Computed values

At the GGA-PBEsol level, Hf$_4$Pt$_2$AlGa (Pmmm) (superlattice with 1/1 periodicity) shows a volume of 17.6 Å³/atom.
According to GGA-PBE, PdPtGeSi (Pm) (superlattice with 1/1 periodicity) has a volume of 16.0 Å³/atom.
According to MACE-MPA-0 (machine-learned potential), PdFePtNi (Pmmm) has a volume of 13.7 Å³/atom.
According to DFT-LDA, WRu$_2$Co (P$\bar{6}$m2) has a volume of 13.1 Å³/atom.
At the GGA-PBEsol level, ordered Hf$_{0.5}$Ti$_{0.5}$Si (P2$_1$/m) shows a volume of 15.7 Å³/atom.
According to GGA-PBE, Zn$_3$Cd$_3$S$_2$Se$_2$Te$_2$ (Pm) (superlattice with 1/1 periodicity) has a volume of 27.2 Å³/atom.
At the GGA-PBE level, SrNaHg2 (Fm-3m) shows a volume of 29.7 Å³/atom.
At the GGA-PBE level, α-CsSnI$_3$ (Pm$\bar{3}$m) shows a volume of 50.1 Å³/atom. As measured, CsSnI3 (Pnma) has a volume of 43.59 Å³/atom (300 K, diffraction).